DFT results

formula  symmetry  system  functional  average volume per atom [Å³ per atom]  expt.
alpha-SnO  P4/nmm  -  HSE06+D3  16.4  volume 17.46 Å³/atom (diffraction)
CaSnO3 (calcium tin oxide)  R-3, rhombohedral  -  r²SCAN  13.4  volume 13.29 Å³/atom (diffraction)
P6Si3Te2Zn5  I-43m, cubic  -  r2SCANh  20.8  -
Sr3CaAl2Ir2SbAsO6  Pc  -  r²SCAN  15.5  -
phenakite (Be2O4Si)  -  -  r²SCAN  8.8  volume 8.82 Å³/atom (diffraction)
BaCuO2 (barium copper oxide)  Cmcm, orthorhombic  -  r2SCAN+U  16.5  -
AgGe2P3  Cmc21  -  HSE06+D3  20.1  -
GaGe2SbTe6  R3, rhombohedral  -  r2SCAN+rVV10  30.9  -
Ru4Ge3Si  R3  no spin  r²SCAN  14.0  -
GeSc2Se  R-3m, rhombohedral  -  r²SCAN  20.9  -
TlNbSe3  Cmc21  -  r2SCAN+rVV10  26.6  -
Bi4Te2S  R-3m  -  optB86b-vdW  32.5  -
Sc2BiTe (scandium bismuth telluride)  Pbcm, orthorhombic  -  r2SCAN+rVV10  26.4  -
Ta4CoGe  Cmme  -  r²SCAN  16.1  -
RbNiO2 (rubidium nickel oxide)  Pbca, orthorhombic  -  r2SCAN+U  16.0  -
Fe3Co9Si4 (iron cobalt silicide)  P6_3/mmc, hexagonal  -  r²SCAN  10.8  -